| Formula | Symmetry | Case | Theory | Remark | Energy of formation [eV/atom] | experiment |
|---|---|---|---|---|---|---|
| hexagonal Ta<sub>2</sub>N | P-31m, no. 162 | - | SCAN | doubtful: it includes the strain energy of another functional's geometry | -0.97 | formation enthalpy -270.7 kJ/mol (298.15 K, combustion bomb calorimetry) |
| Na<sub>2</sub>ZnSiO<sub>4</sub> | Pc, no. 7 | - | MACE-MPA-0 (machine-learned potential) | - | -2.28 | - |
| Mg<sub>2</sub>GeZnO<sub>4</sub> | P2/m, no. 10 | - | RPBE | doubtful: it includes the strain energy of another functional's geometry | -1.62 | - |
| CdHgSeTe | R3m, no. 160 | - | PBE+D3 | doubtful: it includes the strain energy of another functional's geometry | -0.31 | - |
| cotunnite-type CaH<sub>2</sub> | Pnma, no. 62 | - | PBE+D3 | doubtful: it includes the strain energy of another functional's geometry | -0.62 | formation enthalpy -189 kJ/mol (298.15 K) |
| LuScY<sub>2</sub>O<sub>6</sub> | Cm, no. 8 | - | PBEsol | - | -3.52 | - |
| SrCdZnAs2 | P3m1 | - | PET-OMAD-S (machine-learned potential) | - | -0.61 | - |
| Na<sub>9</sub>SbP<sub>2</sub> | Immm, no. 71 | - | r²SCAN | doubtful: it includes the strain energy of another functional's geometry | -0.46 | - |
| Ge<sub>5</sub>Si<sub>3</sub>C<sub>2</sub> | Cm, no. 8 | - | PBE | - | 0.34 | - |
| Ba4Sn2TiNbO12 | I4/mmm | - | SevenNet-l3i5 (machine-learned potential) | - | -2.57 | - |
| AlB<sub>2</sub> | P6/mmm, no. 191 | - | AM05 | doubtful: it includes the strain energy of another functional's geometry | -0.07 | formation enthalpy -0.231 eV/atom (298 K) |
| In<sub>7</sub>Mo | Im-3m, no. 229 | - | PBE | not the ground state | 0.33 | - |
| V<sub>2</sub>Mo<sub>8</sub>Ge<sub>3</sub>Si<sub>3</sub> | C2, no. 5 | - | r2SCAN+rVV10 | doubtful: it includes the strain energy of another functional's geometry | -0.34 | - |
| Si<sub>2</sub>Ge<sub>4</sub>As<sub>3</sub>P<sub>3</sub> | - | ultrathin sheet | PBE | - | -0.06 | - |
| Mn<sub>3</sub>Co<sub>3</sub>Sn<sub>2</sub> | Amm2, no. 38 | - | MACE-MPA-0 (machine-learned potential) | - | 0.05 | - |
| InGa<sub>2</sub>Al<sub>2</sub>As<sub>5</sub> | R3m, no. 160 | - | MS2 | doubtful: it includes the strain energy of another functional's geometry | -0.41 | - |